Computed values

compound  space group  expt.  functional  result
C6H4Cl2N2NiO  P2/c  -  r²SCAN+rVV10  formation energy -0.14 eV per atom
Fe2N  P-1  -  HSE06  computed band gap 0.00 eV
Hf2CuP  P2_1/m  -  r2SCAN  electrons per atom (filled shells, Hf 5d) 3.2; band centre from the Fermi level (filled shells, Hf 5d) -2.33 eV; electrons per atom (filled shells, Cu 3d) 9.6; band centre from the Fermi level (filled shells, Cu 3d) -3.96 eV; electrons per atom (filled shells, P 3p) 3.8; band centre from the Fermi level (filled shells, P 3p) -4.63 eV
RuRh4Pd  P4/mmm  -  r2SCAN  colour CIELAB (L*) 91; colour CIELAB (a*) 0.00; colour CIELAB (b*) 2; colour CIELAB (C*) 2
Ca4Pd4Ge3  C2/c  -  r2SCAN  formation energy -0.85 eV per atom
KLaHg2Cl8  P-1  -  r²SCAN+rVV10  energy above hull 100 meV/atom; cohesive energy 3.10 eV/atom; density 4.00 g/cm³; formation energy with spin-orbit coupling -1.673 eV/atom
CsTl2MoBr6  P21/c  -  r²SCAN+U+rVV10  volume 34.8 Å³ per atom
TiV2O6  C2/m  -  r²SCAN+U  net magnetic moment 0.00 μB per atom
SrSbO2Te  Cmcm  -  r2SCAN  mean Bader basin volume (Sr) 18.4 Å³; mean Bader basin volume (Sb) 20.5 Å³; mean Bader basin volume (O) 14.4 Å³; mean Bader basin volume (Te) 46.4 Å³
NaAgFeF6  P42nm  -  r²SCAN+U  other spins edge below the valence band top 0.50 eV; other spins edge above the conduction band bottom 2.43 eV
Lu3Mg2VS8  R-3m  -  r2SCAN  mean electron effective mass 2.90 electron masses
CoV2S4  C2/m  -  r2SCAN  mean spins with what they induce (Co) 2.5 μB; mean spins with what they induce (V) 1.75 μB
ZrBi  P2_13  -  r2SCAN  nearest neighbours (Zr–Bi) 3.01 Å
Pd3Bi2Sb2  C2/m  -  r2SCAN  states at the Fermi level 0.40 per eV per atom
RbCaInCl4  I4mm  -  r²SCAN + spin-orbit coupling  r2SCAN gap with the coupling 3.87 eV
Pd3PtAl3Si  R3  -  r2SCAN  states at Fermi level with spin-orbit coupling 0.22 per eV per atom
C6H14F4N2O2Zr  P-1  -  r²SCAN+rVV10  electron mass (at 18° from [1−10]) 6.0 m_e; electron mass (at 18° from the normal to the ab plane) 18 m_e
PaNi2H6  P6/mmm  -  r2SCAN  net magnetic moment 0.16 μB per atom
C13H13ClN4O  P-1  -  HSE06  computed band gap 3.58 eV
BaMnO2  Pnma  -  r²SCAN+U shifted to the HSE06 gap  refractive index at long wavelengths 2.04; electronic permittivity 4.18; refractive index at 589 nm 2.14; birefringence at long wavelengths 0.052; birefringence at 589 nm 0.080; onset of direct absorption at 1 per μm 2.87 eV
PuRu2  Fd-3m  -  r2SCAN  unscreened plasma energy of free electrons 3.83 eV; lowest plasmon 10.54 eV; plasmonic quality −ε1/ε2 at 633 nm 0.20; sunlight absorbed by an opaque piece 33 %; daylight through a 10 nm film 13 %; mean interband ε2 from 800 to 2500 nm 65
clinopyroxene CaFeGe2O6  -  ordered moment = 4.4 μB (for Fe, 4 K, neutron powder diffraction)  r²SCAN+U  largest spin moment within a sphere 3.48 μB
Cu3Ni3S8  R-3m  -  r2SCAN  resistivity times mean free path along worst axis 25.4 ×10⁻¹⁶ Ω m²; spin polarisation of current 49 %
Ba2SiTe4  P2_1/m  -  r²SCAN+rVV10  bulk modulus 26 GPa